Computed values

Ir1 La2 Na1 O6 [P21/c]
functional: r²SCAN
largest atomic moment: 0.82 μB
magnetisation: 0.00 T
lead of parallel spins over the best other order: -2 meV per magnetic atom

Ni3 O9 Sr4 [C2]
functional: r²SCAN
largest atomic moment: 1.60 μB
magnetisation: 0.00 T
lead of parallel spins over the best other order: -1 meV per magnetic atom

iron antimonate [P-421m]
functional: r²SCAN+U
largest atomic moment: 4.01 μB
magnetisation: 0.00 T
lead of parallel spins over the best other order: -87 meV per magnetic atom

As2 Ba1 Mn1 Ru1 [P4/mmm]
functional: r²SCAN
largest atomic moment: 3.93 μB
magnetisation: 0.00 T
size of the spin polarisation at Fermi level: 0.0 %
lead of parallel spins over the best other order: -434 meV per magnetic atom

NiTcF6 [P21/c]
functional: r²SCAN+U
largest atomic moment: 1.74 μB
magnetisation: 0.11 T
lead of parallel spins over the best other order: -19 meV per magnetic atom

CmWO3N [Cc]
functional: r²SCAN+rVV10
largest atomic moment: 6.47 μB
magnetisation: 0.00 T
lead of parallel spins over the best other order: -7 meV per magnetic atom

N2 O1 U2 [P3m1]
functional: r²SCAN
largest atomic moment: 1.61 μB
magnetisation: 0.66 T
size of the spin polarisation at Fermi level: 100 %
lead of parallel spins over the best other order: 39 meV per magnetic atom

As2 Mn2 Na1 Tl1 [P4/nmm]
functional: r²SCAN
largest atomic moment: 3.92 μB
magnetisation: 0.00 T
lead of parallel spins over the best other order: -410 meV per magnetic atom

zinc manganite [I41/a]
functional: r²SCAN+U
largest atomic moment: 3.33 μB
magnetisation: 0.00 T
lead of parallel spins over the best other order: -16.2 meV per magnetic atom

Ag5Fe3Al2O10 [Pm]
functional: r²SCAN
largest atomic moment: 3.55 μB
magnetisation: 0.00 T
lead of parallel spins over the best other order: -316 meV per magnetic atom

Cu2 Mn1 Te2 [P-3m1]
functional: r²SCAN+rVV10
largest atomic moment: 4.18 μB
magnetisation: 0.00 T
size of the spin polarisation at Fermi level: 0.0 %
lead of parallel spins over the best other order: -305.8 meV per magnetic atom

iron oxyfluoride [Pmn21]
functional: GGA-PBE
largest atomic moment: 3.35 μB
magnetisation: 0.00 T
lead of parallel spins over the best other order: -524 meV per magnetic atom
experiment: FeOF (tetragonal, P42/mnm): ordered moment = 4.8 μB (for Fe, neutron diffraction)

K2RuTaO6 [Fm-3m]
functional: r²SCAN
largest atomic moment: 1.40 μB
magnetisation: 0.00 T
lead of parallel spins over the best other order: -165 meV per magnetic atom

NiCoMn2Se4 [P1]
functional: r²SCAN
remark: the magnetic order is undecided
largest atomic moment: 4.19 μB
magnetisation: 0.32 T

Np1 O4 Rb2 [I4/mmm]
functional: r²SCAN
largest atomic moment: 0.94 μB
magnetisation: 0.00 T
lead of parallel spins over the best other order: -13 meV per magnetic atom

Gd1 Mg1 Pd2 [Fm-3m]
functional: GGA-PBE
largest atomic moment: 6.97 μB
magnetisation: 0.00 T
size of the spin polarisation at Fermi level: 0.0 %
lead of parallel spins over the best other order: -7 meV per magnetic atom

F6 Fe1 Mn1 Na1 [P321]
functional: r²SCAN+U
largest atomic moment: 4.22 μB
magnetisation: 0.00 T
lead of parallel spins over the best other order: -38 meV per magnetic atom
experiment: ordered moment = 4.7 μB (for Mn, 2 K, neutron powder diffraction)

Cu1 Eu1 Ir1 [Imma]
functional: GGA-PBE
largest atomic moment: 6.67 μB
magnetisation: 1.44 T
size of the spin polarisation at Fermi level: 39 %
lead of parallel spins over the best other order: 22 meV per magnetic atom

EuAu [Pnma]
functional: r²SCAN
largest atomic moment: 6.87 μB
magnetisation: 1.56 T
size of the spin polarisation at Fermi level: 35 %
lead of parallel spins over the best other order: 17 meV per magnetic atom

B4 Gd1 Os4 [P42/n]
functional: r²SCAN
largest atomic moment: 7.00 μB
magnetisation: 0.66 T
size of the spin polarisation at Fermi level: 36 %
lead of parallel spins over the best other order: 7 meV per magnetic atom

TiAl3-type VPd3
functional: r²SCAN
largest atomic moment: 1.61 μB
magnetisation: 0.00 T
size of the spin polarisation at Fermi level: 0.0 %
lead of parallel spins over the best other order: -80 meV per magnetic atom

manganese(III) fluoride [P3121]
functional: r²SCAN+U
largest atomic moment: 3.34 μB
magnetisation: 0.81 T
lead of parallel spins over the best other order: 47 meV per magnetic atom
experiment: MnF3 (monoclinic, C2/c): ordered moment = 4 μB (for Mn, neutron diffraction)

Li1 N1 Ni2 [P4/mbm]
functional: r²SCAN
remark: the magnetic order is undecided
largest atomic moment: 0.46 μB
magnetisation: 0.00 T
size of the spin polarisation at Fermi level: 0.0 %
lead of parallel spins over the best other order: -1 meV per magnetic atom

As2 Cd2 Eu1 [P-3m1]
functional: r²SCAN
largest atomic moment: 6.87 μB
magnetisation: 0.65 T
size of the spin polarisation at Fermi level: 58 %
lead of parallel spins over the best other order: 1 meV per magnetic atom
experiment: saturation moment per atom = 1.4 μB (trigonal layered, 4 K, magnetometry)

Al8 Fe4 Li1 [I4/mmm]
functional: r²SCAN
largest atomic moment: 2.01 μB
magnetisation: 0.47 T
size of the spin polarisation at Fermi level: 19 %
lead of parallel spins over the best other order: 24.9 meV per magnetic atom

Co1 H1 K2 O5 V1 [Ama2]
functional: r²SCAN+U
largest atomic moment: 2.46 μB
magnetisation: 0.00 T
lead of parallel spins over the best other order: -10 meV per magnetic atom

Cl6 V1 W1 [R-3]
functional: r²SCAN+U
largest atomic moment: 2.46 μB
magnetisation: 0.32 T
lead of parallel spins over the best other order: 10 meV per magnetic atom

Cd1 Cl6 Cs2 Tc1 [Fm-3m]
functional: r²SCAN
largest atomic moment: 3.72 μB
magnetisation: 0.00 T

Cl4 Rb1 W1 [P4/mmm]
functional: r²SCAN+U+rVV10
largest atomic moment: 1.85 μB
magnetisation: 0.00 T
lead of parallel spins over the best other order: -123.4 meV per magnetic atom

diuranium pentoxide [P63/mmc]
functional: r²SCAN
largest atomic moment: 1.42 μB
magnetisation: 0.00 T
size of the spin polarisation at Fermi level: 0.0 %

Ag1 Mn1 S4 Sn1 [Imma]
functional: r²SCAN
largest atomic moment: 3.72 μB
magnetisation: 0.00 T
lead of parallel spins over the best other order: -17 meV per magnetic atom

Fe1 La1 Mo1 O6 [C2/m]
functional: r²SCAN+U
largest atomic moment: 3.98 μB
magnetisation: 0.00 T
lead of parallel spins over the best other order: -12 meV per magnetic atom